DFT results

PBE run on VSn3S8, sheet (remark: doubtful) finished: WF = 6.33 eV
PBE run on Cu2FeSe3 in P-6m2 (remark: not the ground state) finished: ΔEf = -0.03 eV per atom
PET-MAD-S 1.6+D3(BJ) (machine-learned potential) run on Al4P3Sb in Amm2, no. 38 finished: atomic volume = 22.3 Å^3/atom
PBE run on CdMgO4Zn2 in Amm2, no. 38, +0.75% [010] uniaxial strain finished: maximum first-shell Cd–neighbour separation r_max = 2.254 Å, mean strain normal to the load axis = -0.215 %
PBE run on Ge3Mo10Si3 in Fmm2, no. 42, -1.6% [100] uniaxial strain finished: maximum first-shell Ge–neighbour separation r_max = 2.814 Å, mean strain normal to the load axis = 0.391 %
PET-MAD-S 1.6 (machine-learned potential) run on brookite (O2Ti), biaxial ε∥ = +1.6%, (010) plane finished: atomic volume = 10.9 Å^3/atom [experimental value: unstrained O2Ti (Pbca): volume = 10.72 Å³/atom (diffraction)]
PBEsol run on Y2PdInGe4 in P4/mmm finished: density = 7.437 g/cm³, mean nearest-neighbour distance = 2.935 Å, length of lattice vector a = 4.372 Å, c = 8.056 Å, avg. NN distance at the Ge site (12 neighbors) = 3.013 Å
GW (G0W0 from PBE) run on h-BN in P63/mmc finished: calculated bandgap = 5.09 eV [experimental value: band gap = 6.0 eV (hexagonal (α-BN), approximate)]
r²SCAN+D3(BJ) run on SSe3W2 in Cm, no. 8, biaxial ε∥ = +1.6%, (001) plane finished: strain energy Es = 7.683 meV per atom, average in-plane stress (σxx + σyy)/2 (tensile > 0) = 3.837 GPa
HSE06@PBE run on Ge2SeTe in P21/m, no. 11, shear strain of +2.4% between the [010] and [100] directions finished: calculated minimum direct energy gap = 0.510 eV
rev-vdW-DF2 run on IPdSb in Pca21, no. 29 finished: atomic volume = 27.0 Å^3/atom
r²SCAN+rVV10 run on Ta2N2PBr in Pc finished: electronic density of states near the Fermi level (within about 0.4 eV) = 0.368 states/eV per atom
HSE06 run on trirutile Cr2O6Te, biaxial ε∥ = +1.5%, (001) plane (remark: not the ground state) finished: net magnetization = 0.67 μ_B/atom
MACE-MPA-0 (machine-learned potential) run on TaNbCN in Cm, -3.6% uniaxial strain along [010] finished: strain energy Es = 21.02 meV per atom, uniaxial stress (+ tensile, − compressive) = -16.95 GPa
PBE run on CdHgTe2 in R3m, no. 160 finished: ΔEf = -0.31 eV per atom
PBEsol run on STeZn2 in P63mc, no. 186 finished: length of lattice vector a = 4.043 Å, c = 13.26 Å, density = 5.137 g/cm³, mean nearest-neighbour distance = 2.403 Å